yttrium monoaluminate in R32, N_O (next to 2 Al and 2 Y), dopant: N, 16.7% / PBEsol / total spin moment per cell 1 μ_B / largest atomic spin magnetic moment 0.532 μ_B
AlInO3 in R3 / HSE06@PBE / computed electronic band gap 4.05 eV
GeC3 in Imm2 / PBEsol / density of states N(E) averaged over approximately E_F ± 0.2 eV 0.015 states/eV per atom
phi-In2Ag(101) surface in I4/mcm, film thickness 11.2 Å / PBE / surface energy per unit area 0.44 J m⁻²
HfRhGa in P-62m, (10-10) surface, 12.5 Å film / PBE / mean nearest-neighbour distance 2.639 Å / separation of the film's two opposite outermost atomic planes 10.73 Å / minimum interatomic distance 2.592 Å
NiFeB2(010) surface in Pmc21, film thickness 3.9 Å / PBEsol (remark: doubtful) / workfunction 5.35 eV
Ga6N5P in P3m1 / PBEsol / density of states N(E) averaged over approximately E_F ± 0.4 eV 0.055 states/eV per atom
NiPt2Fe in P4/mmm, neutral V_Fe, 32-site supercell / PBEsol / density of states N(E) averaged over approximately E_F ± 0.4 eV 0.896 states/eV per atom / spin polarization around the Fermi energy -34.14 % / total spin moment per cell 34.16 μ_B / largest atomic spin magnetic moment 3.188 μ_B
PtZrSi2 in Pmc21, neutral V_Pt, 32-atom cell, μ_i = μ_i(pure element) / PBE (remark: doubtful: it includes the strain energy of another functional's geometry) / formation energy 2.23 eV
monoclinic wolframite scandium orthoniobate / PBEsol / mean atomic volume 11.5 Å3/atom
Mg4CdZnO6 in P-3m1 / PBEsol / a-axis length 3.039 Å / unit-cell edge length c 15.03 Å
Ga3AlSc4O12 in R3 / PBEsol / E_form -2.89 eV per atom
SeS3 in Im-3m / PET-OMat-S (machine-learned potential) (remark: doubtful: the cell and its end members may not have kept one structure) / ΔE_mix vs. Pm-3m Se and Pm-3m S 10.44 meV/atom
BaSrZrTiO6 in Pmm2 / rigid-ion Morse (force field) (remark: doubtful) / mean atomic volume 13.5 Å3/atom
gamma-phosphorus(V) nitride / GLLB-SC (remark: doubtful) / hole conductivity effective mass (directional harmonic mean) 1.040 m₀
Al2GaP3(010) surface in Imm2, film thickness 17.5 Å / PBE / surface energy per unit area 0.92 J m⁻²
dinickel silicide(110) surface in Fm-3m, film thickness 9.4 Å / PBE / density of states N(E) averaged over approximately E_F ± 0.2 eV 0.523 states/eV per atom
ZrSiC2(11-20) surface in P3m1, film thickness 6.6 Å / PBE0@PBE / E_vac − E_CBM 3.04 eV
Nb2CO in P-6m2 / PBE / a-axis length 2.987 Å / unit-cell edge length c 5.887 Å / density ρ 7.805 g/cm3 / mean nearest-neighbour distance 2.251 Å / minimum interatomic distance 2.234 Å
Sn2SbBr(11-20) surface in P-6m2, film thickness 6.4 Å / PBEsol / workfunction 4.66 eV
InAlGaN3 in P3m1, neutral V_Ga, 24-atom cell, μ_i = μ_i(pure element) / MACE-MPA-0+D3(BJ) (machine-learned potential) / formation energy 3.74 eV
hexagonal close-packed aluminium(11-20) surface, film thickness 11.4 Å / PBEsol / density of states N(E) averaged over approximately E_F ± 0.2 eV 0.451 states/eV per atom
CuAuSb2(10-10) surface in P-3m1, film thickness 14.9 Å / PBEsol / workfunction 4.44 eV
LaPdPt4 in Cmmm / PBEsol / mean Pt–neighbor distance (6 nearest neighbors) 2.680 Å
Al2InP3(100) surface in Cmc21, film thickness 17.9 Å / r2SCAN / VBM depth below vacuum 5.89 eV
tungsten sulfide selenide in C2/m, 2D sheet, 2-layer slab / PBE+D3(BJ) / computed electronic band gap 1.28 eV; vs expt.: WSeS (P3m1): optical gap = 1.89 eV (film, 1 layer, 4 K, reflectance contrast and photoluminescence)
PtHfSe3Te in Pm, I_Se (site 1 of 3), dopant: I, 16.7% / rev-vdW-DF2 / density of states N(E) averaged over approximately E_F ± 0.4 eV 0.444 states/eV per atom
chalcopyrite zinc tin diarsenide(110) surface in I-42d, film thickness 6.2 Å / HSE06 / E_vac − E_CBM 4.69 eV
MnBiSbTe4 in R3m / PBE (remark: doubtful: the gap is so narrow that the bands may be crossed or inverted) / computed electronic band gap 0.13 eV
Sc4AlInN6 in Cmmm / r2SCAN (remark: doubtful) / CBM effective mass 0.31 m₀
Co in Fm-3m, (001) surface, 8.8 Å film / PBE / surface energy per unit area 2.53 J m⁻²; vs expt.: Co (Fm-3m): mean surface energy = 2.282 J/m² (high temperature, near melting point)
nickel hexathiohypodiphosphate in C2/m / r2SCAN+rVV10 / a-axis length 5.799 Å / b lattice parameter 10.04 Å / unit-cell edge length c 6.622 Å; vs expt.: a = 5.812 Å (on the paper's own axes)